{"formula": "Ag2 Mg1 Mn1 O4", "sg": "P2/m", "case": "(001) in-plane biaxial strain of -2.25%", "xc": "hybrid DFT (HSE06)", "maximum local spin moment [Bohr magnetons]": 2.765, "ΔE vs. the undeformed cell [meV/atom]": 10.56, "mean biaxial stress (tension positive) [GPa]": -6.651}
{"formula": "Y2Mo2O7", "sg": "Fd-3m", "case": "+1.6% uniaxial strain along [001], other dimensions held", "xc": "hybrid DFT (HSE06)", "maximum local spin moment [Bohr magnetons]": 1.806}
{"formula": "NiNa2Mn2O6", "sg": "R3", "case": "on the lattice of NiAg2Mn2O6", "xc": "DFT (r2SCAN)", "maximum local spin moment [Bohr magnetons]": 2.845}
{"formula": "double perovskite Ba2NiMoO6", "sg": "Fm-3m", "xc": "DFT (r2SCAN)", "maximum local spin moment [Bohr magnetons]": 1.686, "median optical excitation energy [eV]": 5.819, "measured": "ordered moment = 2.04 μB (for Ni, by neutron diffraction, on a powder)"}